Formula  Symmetry  System  Method  Volume [Å³ per atom]  experimental value
Cd₂STe  No. 160  R3m configuration, 25% heteroatomic pairs  HSE06  30  -
TaTiZr₂S₈  No. 164  -  r2SCAN+D3(BJ)  21  -
SnTiLi₈O₈  No. 38  -  LDA+U  10  -
VWFe4  F-43m  -  r²SCAN  13  -
AlGa₇S₈  No. 156  +2% (0001) biaxial strain  r2SCAN+D3(BJ)  22  -
CdSc4Ir2  R-3m  -  r²SCAN  20  -
Ag7In  Fmmm  -  MACE-MPA-0 (machine-learned potential)  18  -
GeF4  C2/c  -  PET-OMAD-S+D3(BJ) (machine-learned potential)  15  GeF4 (I-43m): volume = 16.50 Å³/atom (diffraction)
Ge₆Si₅C₃  No. 8  at 8 GPa  PBEsol  16  -
V9MoW  Cm  at 4.5 GPa  PBEsol  13  -
Zr3TiPd12  P-3m1  -  PBEsol  15  -
BiYO₄  No. 141  -  r²SCAN  16  -
BiCsTe₂  No. 160  -  LDA  39  -
Fe₃CoTa₄  No. 139  -  MACE-MPA-0 (machine-learned potential)  14  -
HfO₃  No. 63  -  MACE-MPA-0+D3(BJ) (machine-learned potential)  13  -
B1 InAs  -  -  PBEsol  23  InAs (F-43m): volume = 27.79 Å³/atom (diffraction)
BiSc₂LiO₆  No. 146  -0.75% (0001) biaxial strain  r²SCAN  12  -
Ti5Co7  P-3m1  -  SevenNet-l3i5 (machine-learned potential)  13  -
Co3Pd5  P4/mmm  -  PBEsol  13  -
MnMoP2  P63/mmc  -  r²SCAN  14  -
InAu₆Sr₂  No. 225  -  r2SCAN-L  24  -
Al₂YIn₂N₅  No. 119  -  r²SCAN  14  -
VAu2  Cmcm  +3.6% biaxial strain in the (010) plane  HSE06  18  unstrained VAu2 (Cmcm): volume = 15.93 Å³/atom (diffraction)
AlNiCl₆  No. 12  +1.5% (100) biaxial strain  r2SCAN+rVV10  22  -
SrTaBr7  P21/m  -  r²SCAN  40  -
AuInAs₂  No. 12  +0.8% (001) biaxial strain  PBEsol  22  -
Sc₄SeTe₂  No. 166  -  SevenNet-0 (machine-learned potential)  24  -
Si₄Ge₃Sn  No. 38  -  GFN1-xTB (tight binding)  24  -
Ru₃Cr  No. 25  -  MACE-MPA-0 (machine-learned potential)  14  -
ZnNi₆Mn  No. 123  -  PBEsol  11  -
Pt₇Ge₃Si  No. 187  -  HSE06  16  -
Cu2Ga2SiGeSe8  C2  -  r²SCAN  24  -